Simulation summary

formula, space group, system, method, remark, result, measured
CdI2-type tin diselenide, -, "-2.25% uniaxial strain along [1-100], other dimensions held", PBE+D3(BJ), -, theoretical smallest direct gap 1.001 eV, "unstrained SnSe2 (CdI2 type (C6), P-3m1): smallest direct gap = 1.62 eV (direct transition, optical absorption)"
Pd4GeSi3, Pm, on the lattice of Ni4GeSi3, WC, -, density of states within about 0.2 eV of the Fermi level 0.182 states/eV per atom, -
Al2SeS, P-6m2, -, PBE+D3, without LO-TO splitting, highest zone-center phonon frequency 477 cm-1, -
double perovskite Ba2CaOsO6, -, -, GGA-PBE, -, volume 15.0 Å³/atom, volume = 14.60 Å³/atom (diffraction)